Simulation summary

Task: estimate the revPBE+D3(BJ) result for AlN (aluminium nitride) [P-6m2, hexagonal].
Answer: atomic volume 8.6 Å³ per atom
As measured, AlN (P63mc) has a volume of 10.43 Å³/atom (diffraction).